Computed values

* tetragonal O$_{3}$SnSr(110) surface: r2SCAN surface formation energy 1.31 J/m2
* Ag$_{2}$Ba$_{2}$Te$_{3}$ (space group #12): r2SCAN+rVV10 theoretical density 6.27 g/cc, formation energy ΔE$_{cp}$ relative to the most competing phases 32 meV/atom, cohesive energy per atom 3.84 eV atom⁻¹
* Cd$_{2}$MgSe$_{4}$Zn(103) surface (space group #82): r2SCAN+rVV10 surface formation energy 0.70 J/m2
* Ga2SiTe (space group I-42d): an optimally tuned hybrid with spin-orbit coupling computed bandgap energy 1.25 eV
* MgZn3Ga2 (space group Immm): r2SCAN+rVV10 V/N 16.6 Å3/atom
* Pb2InI5 (space group I4/mcm): rev-vdW-DF2 heat of formation -0.59 eV atom⁻¹
* Ni3Zn (space group I4/mmm): r2SCAN heat of formation -0.11 eV atom⁻¹
* Nb$_{3}$O$_{12}$Ta$_{2}$ (space group #60): r2SCAN V/N 18.2 Å3/atom
* GaTeY$_{2}$ (space group #63): r2SCAN maximum atomic magnetic moment μ$_{max}$ 0.04 μB, μ$_{0M}$ 0.02 T, magnitude of the spin polarization at the Fermi level 8 %
* 4Ha-NbSe$_{2}$: r2SCAN+rVV10 (remark: the magnetic order is undecided) maximum atomic magnetic moment μ$_{max}$ 0.55 μB, μ$_{0M}$ 0.15 T, magnitude of the spin polarization at the Fermi level 64 %, energy gain of the FM state over the most stable alternative spin configuration 2 meV per magnetic atom
* AcAl$_{3}$(0001) surface (space group #194), slab: large: r2SCAN adsorption energy E$_{ads}$ of F at the r2SCAN level -2.026 eV
* Sr-åkermanite (Sr2MgSi2O7) (space group P-421m): r2SCAN heat of formation -3.25 eV atom⁻¹ [measured: formation enthalpy -921.74 kcal/mol (298 K)]
* Nb$_{6}$PdRh(211) surface (space group #200): r2SCAN electron work function 3.93 eV
* Fe3ErGe2 (space group #194): r2SCAN compression modulus 114 GPa
* WC-type NbN (space group P-6m2): r2SCAN shear modulus μ 225 GPa, elastic modulus (E) 551 GPa [measured: NbN (hexagonal): Young's modulus 480 GPa; NbN (phase not stated): shear modulus 156 GPa (isotropic average)]
* ordered InTe$_{0.5}$S$_{2.5}$(001) surface (space group #1): r2SCAN+rVV10 surface formation energy 0.22 J/m2
* Pb3TiO5 (space group P21): r2SCAN+rVV10 V/N 17.2 Å3/atom
* Ag$_{2}$GeHgS$_{2}$Te$_{2}$ (space group #5), interstitial Li (Li$_{i}$): a hydrogen-like model (on r2SCAN+rVV10's band mass) (remark: a hydrogen-like estimate) donor level below the CBM 0.01 eV, depth of the defect's deepest level from the nearer band edge 0.01 eV
* C$_{4}$TaTi$_{4}$ (space group #12): r2SCAN Wulff-shape surface energy Σγ_hkl A$_{hkl}$/ΣA_hkl 2.09 J/m2, surface area fraction of the dominant form on the equilibrium crystal shape 64.1 %, equilibrium crystal shape (ECS) flatness 1.06, elongation ratio of the Wulff shape 1.05, degree of sphericity of the equilibrium crystal habit 0.83, energy of formation of a 5 nm nanocrystal -0.732 eV atom⁻¹
* Lu$_{5}$NiPb$_{3}$(10$\bar{1}$0) surface (space group #189), spin-paired calculation: r2SCAN+rVV10 electron work function 4.20 eV
* MgPtIn (space group F-43m), (110) surface: r2SCAN+rVV10 surface formation energy 1.17 J/m2
* Ga8SbP7 (space group F-43m): r2SCAN heat of formation -0.44 eV atom⁻¹
* IrPt (space group #166): r2SCAN compression modulus 316 GPa [measured: Ir0.5Pt0.5 (fcc solid solution, Fm-3m): bulk modulus 321 GPa (300 K, synchrotron XRD in diamond anvil cell)]
* As$_{2}$O$_{4}$Zn (space group #14), scheme: MBD-FI, parts: layers: HSE06 without dispersion (on r2SCAN+rVV10's structures) exfoliation energy E$_{exf}$ at the HSE06 level with no vdW term -1.4 meV Å⁻²